Computed values

Q: What does r2SCAN+rVV10 give for Hf3ZrO8 [P-4m2]?
A: The computed E_g^dir is 4.885 eV.

Q: What does revTPSS give for SnSi3O8 [C2/m]?
A: The enthalpy of formation is -2.42 eV/atom.

Q: What does SevenNet-0+D3(BJ) (machine-learned potential) give for ordered Mg0.5Cd0.5Se0.75Te0.25 [P3m1]?
A: The enthalpy of formation is -0.80 eV/atom.

Task: estimate the MACE-MPA-0 (machine-learned potential) result for TaNbSi2 [R-3m].
Answer: G_H 93.07 GPa, Hill-averaged Young's modulus 219.8 GPa, elastic modulus C11 236.0 GPa, elastic modulus C12 26.39 GPa, elastic modulus C13 82.36 GPa and elastic modulus C33 178.6 GPa

Q: What does PBEsol give for SrHfZn6Ge3 [P-6] (+0.8% biaxial strain in the (0001) plane)?
A: The DOS within ~0.4 eV of E_F is 0.271 states/eV per atom, the elastic strain energy is 1.056 meV atom⁻¹ and the average in-plane stress (tensile positive) is 1.238 GPa.

Q: What does PBE give for the Na-Pb compound NaPb [P4/mmm]?
A: The computed bandgap energy is 0.00 eV.

Q: What does LDA give for ordered Sc0.8Al0.1In0.1N [P2/m] ((001) plane strained biaxially by +4.5%) (remark: doubtful: the gap is so narrow that the bands may be crossed or inverted)?
A: The computed E_g^dir is 0.169 eV.

Q: What does PBEsol give for alpha′-Ag3In [Pm-3m]?
A: The ρ is 10.27 g cm⁻³, the nearest-neighbor distance averaged over all atoms is 2.926 angstrom, the a-axis length is 4.138 angstrom and the shortest distance between silver and a neighbouring atom is 2.926 angstrom.
Experimentally, it has a = 4.144 Å (diffraction).

Q: What does PBEsol give for CrNiAs [P-62m] (-1.2% biaxial strain in the (0001) plane)?
A: The DOS within ~0.2 eV of E_F is 0.593 states/eV per atom, the spin polarization P close to the Fermi level is 45.62 %, the largest atomic spin magnetic moment is 2.680 μ_B, the elastic strain energy is 2.537 meV atom⁻¹ and the average in-plane stress (tensile positive) is -2.773 GPa.
In experiments on unstrained CrNiAs (P-62m), the ordered moment is 1.25 μB (powder, for Cr, neutron diffraction).

Task: estimate the r2SCAN+D3(BJ) result for ordered In0.5Ga0.5Se [P-6m2] ((0001) plane strained biaxially by +1.6%).
Answer: a-axis length 3.943 angstrom, c-axis lattice parameter 16.40 angstrom, ρ 5.151 g cm⁻³, nearest-neighbor distance averaged over all atoms 2.551 angstrom, min. Ga–1NN distance 2.438 angstrom and distance from Ga to its farthest first-shell neighbor 2.515 angstrom

Q: What does PET-OMat-S (machine-learned potential) give for the Be-V compound Be12V [I4/mmm]?
A: The cell volume per atom is 8.3 Å³/atom.

Task: estimate the PBEsol result for body-centered cubic niobium ((001) plane strained biaxially by +1%).
Answer: DOS within ~0.2 eV of E_F 1.501 states/eV per atom, mean magnitude of the group velocity on the Fermi surface 5.623 10⁵ m/s, elastic strain energy 2.130 meV atom⁻¹ and average in-plane stress (tensile positive) 2.427 GPa